Computed values

When triclinic zinc molybdate (P-1, triclinic) is calculated with G₀W₀@r2SCAN, the minimum direct G0W0 band gap (r2SCAN starting point) is 5.99 eV and the offset of the smallest direct gap above the band gap in G0W0 starting from r2SCAN is 0.06 eV. Measurements on it find an optical gap of 3.96 eV (roughly, as the cut-off of a 2 mm thickness, at an unstated temperature, by optical transmission, on a single crystal).

We ran G₀W₀@r2SCAN on tetragonal AgBSe2 (I-42d, tetragonal) and found that its minimum direct G0W0 band gap (r2SCAN starting point) is 2.83 eV and its offset of the smallest direct gap above the band gap in G0W0 starting from r2SCAN is 0.00 eV.

We ran G₀W₀@r2SCAN on monoclinic NaLiTiS3 (sodium lithium titanium sulfide) (Cm, monoclinic) and found that its minimum direct G0W0 band gap (r2SCAN starting point) is 2.59 eV and its offset of the smallest direct gap above the band gap in G0W0 starting from r2SCAN is 0.03 eV.

When orthorhombic Na2HgSe2 (sodium mercury selenide) (Ibam, orthorhombic) is calculated with G₀W₀@r2SCAN, the minimum direct G0W0 band gap (r2SCAN starting point) is 2.06 eV and the offset of the smallest direct gap above the band gap in G0W0 starting from r2SCAN is 0.00 eV.

When orthorhombic CaLa3ON3 (Pmm2, orthorhombic) is calculated with G₀W₀@r2SCAN, the minimum direct G0W0 band gap (r2SCAN starting point) is 1.35 eV and the offset of the smallest direct gap above the band gap in G0W0 starting from r2SCAN is 0.00 eV.

When K2NiF4-type Ba2ZrS4 (start: r²SCAN) is calculated with G₀W₀@r2SCAN, the minimum direct G0W0 band gap (r2SCAN starting point) is 1.97 eV and the offset of the smallest direct gap above the band gap in G0W0 starting from r2SCAN is 0.19 eV.

We ran G₀W₀@r2SCAN on hexagonal zinc indium sulfide (P3m1, trigonal) (start: r²SCAN) and found that its minimum direct G0W0 band gap (r2SCAN starting point) is 1.36 eV and its offset of the smallest direct gap above the band gap in G0W0 starting from r2SCAN is 0.00 eV. Measurements on ZnIn2S4 (hexagonal, P63mc) find an optical gap of 2.44 eV (powder, hydrothermal flower-like particles about 1 um across, approximate value, UV-vis diffuse reflectance).

When cubic Ba2InSbO6 (Fm-3m, cubic) is calculated with G₀W₀@r2SCAN, the minimum direct G0W0 band gap (r2SCAN starting point) is 3.09 eV and the offset of the smallest direct gap above the band gap in G0W0 starting from r2SCAN is 0.00 eV.

We ran G₀W₀@r2SCAN on NaMgSb (P4/nmm) and found that its minimum direct G0W0 band gap (r2SCAN starting point) is 2.20 eV and its offset of the smallest direct gap above the band gap in G0W0 starting from r2SCAN is 0.15 eV.

We ran G₀W₀@r2SCAN on orthorhombic K2HgTe2 (potassium mercury telluride) (Ibam, orthorhombic) and found that its minimum direct G0W0 band gap (r2SCAN starting point) is 2.58 eV and its offset of the smallest direct gap above the band gap in G0W0 starting from r2SCAN is 0.23 eV.

We ran G₀W₀@r2SCAN on K3AuPo2 (R-3c) (start: r²SCAN) and found that its minimum direct G0W0 band gap (r2SCAN starting point) is 3.25 eV and its offset of the smallest direct gap above the band gap in G0W0 starting from r2SCAN is 0.26 eV.

When chalcopyrite zinc tin arsenide (I-42d, tetragonal) (start: r²SCAN) is calculated with G₀W₀@r2SCAN, the minimum direct G0W0 band gap (r2SCAN starting point) is 0.61 eV and the offset of the smallest direct gap above the band gap in G0W0 starting from r2SCAN is 0.00 eV. In the lab, it shows a band gap of 0.73 eV (chalcopyrite, 300 K).

When orthorhombic Rb2AgP (rubidium silver phosphide) (Cmcm, orthorhombic) (start: r²SCAN) is calculated with G₀W₀@r2SCAN, the minimum direct G0W0 band gap (r2SCAN starting point) is 2.09 eV and the offset of the smallest direct gap above the band gap in G0W0 starting from r2SCAN is 0.00 eV.

We ran G₀W₀@r2SCAN on monoclinic NaAsTe2 (Cc, monoclinic) and found that its minimum direct G0W0 band gap (r2SCAN starting point) is 1.62 eV and its offset of the smallest direct gap above the band gap in G0W0 starting from r2SCAN is 0.34 eV.

We ran G₀W₀@r2SCAN on triclinic HgVO3 (mercury vanadium oxide) (P-1, triclinic) and found that its minimum direct G0W0 band gap (r2SCAN starting point) is 3.55 eV and its offset of the smallest direct gap above the band gap in G0W0 starting from r2SCAN is 0.34 eV.

When tetragonal GeSF2 (I-4m2, tetragonal) (start: r²SCAN) is calculated with G₀W₀@r2SCAN, the minimum direct G0W0 band gap (r2SCAN starting point) is 3.02 eV and the offset of the smallest direct gap above the band gap in G0W0 starting from r2SCAN is 0.23 eV.

We ran G₀W₀@r2SCAN on cubic sodium hydride (F-43m, cubic) and found that its minimum direct G0W0 band gap (r2SCAN starting point) is 7.05 eV and its offset of the smallest direct gap above the band gap in G0W0 starting from r2SCAN is 0.73 eV.

We ran G₀W₀@r2SCAN on rhombohedral K4P3H7 (R3, rhombohedral) and found that its minimum direct G0W0 band gap (r2SCAN starting point) is 5.27 eV and its offset of the smallest direct gap above the band gap in G0W0 starting from r2SCAN is 0.00 eV.

When orthorhombic potassium sodium niobate (Imm2, orthorhombic) is calculated with G₀W₀@r2SCAN, the minimum direct G0W0 band gap (r2SCAN starting point) is 3.79 eV and the offset of the smallest direct gap above the band gap in G0W0 starting from r2SCAN is 0.00 eV.